DFT results

crystal; space group; case; theory; remark; volume per atom [A^3/atom]; lab value
HfSn2C3; P3m1; -; MS0; -; 16; -
ordered Hg0.5Zn0.5Te; Pmc2_1; -; r²SCAN; -; 32; -
Ca4Cd4SiGe3; I4mm; -; r2SCAN+SOC; -; 24; -
CuSc2AsS2; I-4m2; -; GGA-PBEsol; -; 23; -
CoPt3Al4; R3; at 3 GPa; GGA-PBEsol; -; 14; -
ordered CsNa0.5Li0.5Te0.75Se0.25; Fmm2; -; GGA-PBEsol; -; 35; -
Pd3Au; Cmmm; -; EAM (force field); -; 15; -
In2Al3N5; R3m; at 20 GPa; r²SCAN; -; 11; -
ordered Cd0.8Zn0.2S0.2Te0.8; Cm; -; Stillinger-Weber (force field); -; 31; -
Zr2CAs; P6_3/mmc; -; GGA-PBEsol; -; 16; -
L12 TiPd3; -; (001) plane strained biaxially by +2%; HSE; -; 15; unstrained TiPd3 (Pm-3m): volume 13.94 Å³/atom (diffraction)
Cd4MgZnSe5Te; Cm; (001) plane strained biaxially by -3%; N12; -; 27; -
RbMgSbCl6; P312; -; r²SCAN; -; 32; -
Hg4Sn3PbS4; P3m1; -; HSE12s; doubtful: it relaxed to a cell whose proportions differ from the given one's by over 8%; 29; -
AuCdI3; C2/m; -; r2SCAN+D3(BJ); -; 35; -
ordered Hg0.5Cd0.5SnSb2; I-4; -; HSE; -; 35; -
CaRuNiSi2; I-4m2; -; GGA-PBEsol; -; 16; -
YMnF6; Fm-3m; -; DFT-LDA; -; 16; -
In4HgSeTe2; P2/m; at 2 GPa; r²SCAN; -; 27; -
Ag2CuSbS4; I-42m; -; r2SCAN+SOC; -; 22; -
Ba2Ag; I4/mcm; -; GGA-PBEsol; -; 40; -
PdCu4; I4/m; +2.25% strain applied along the [001] axis; DFT-LDA; -; 12; unstrained PdCu4 (P42/m): volume 12.44 Å³/atom (diffraction)
rock-salt cadmium sulfide; -; (110) plane strained biaxially by +1%; r²SCAN; -; 21; unstrained CdS (F-43m): volume 24.81 Å³/atom (diffraction)
InAlPAs; Pmm2; -0.75% uniaxial strain along [001]; DFT-LDA; -; 23; -